First-principles data

Crystal  Space group  System  measured  Theory  Remark  Mean atomic volume [Å^3/atom]
cubic CoFe intermetallic  Pm3̄m  -  volume = 11.66 Å³/atom (diffraction)  rSCAN  -  11.4
cubic RbSrLaMoO₆  F4̄3m  -  -  DFT (PBEsol)  -  15.5
tetragonal SI₂  P4₂/mnm  -  -  rev-vdW-DF2  -  37.0
tetragonal Mg₂SO  P4/mmm  -  -  SevenNet-0 (machine-learned potential)  -  14.2
MgCd2HgTe4  Cm  -1.2% uniaxial strain along [001]  -  MACE-MPA-0 (machine-learned potential)  -  36.2
orthorhombic calcium germanide (Ca₂Ge)  Pnma  (001) biaxial strain, ε = -0.5%  unstrained Ca2Ge (P63mc): volume = 31.39 Å³/atom (diffraction)  PET-MAD-S 1.6+D3(BJ) (machine-learned potential)  -  26.9
tetragonal perovskite BaTiO₃  -  -  volume = 12.86 Å³/atom (diffraction)  DFT (PBE)  doubtful  13.3
CdI2-type SiS2  P-3m1  -  SiS2 (I-42d): volume = 21.34 Å³/atom (diffraction)  PBE+D3(BJ)  -  17.7
cubic RuIr intermetallic  Pm3̄m  -  -  r2SCAN meta-GGA  doubtful  14.8
orthorhombic MnFe₂Pt intermetallic  Pmm2  +1.5% axial strain in the [010] direction  -  DFT (PBE)  -  13.5
monoclinic bismuth vanadium selenide (BiVSe₄)  Cm  -  -  PET-OMat-S (machine-learned potential)  -  26.4
monoclinic hafnium vanadium platinum silicide (Hf₂VPtSi₄)  Pm  -1% axial strain in the [100] direction  -  DFT (PBEsol)  -  15.7
tetragonal ZrCuSiAs  P4/nmm  (001) biaxial strain, ε = +1%  -  r2SCAN meta-GGA  -  16.4
β′-AgZn  Pm-3m  -  volume = 15.72 Å³/atom (diffraction)  revTPSS  -  14.8
ScIrCo  Pnma  -  -  DFT (PBE)  -  16.0
hexagonal NbWS₂Te₂  P6̄m2  -  -  rev-vdW-DF2  -  21.7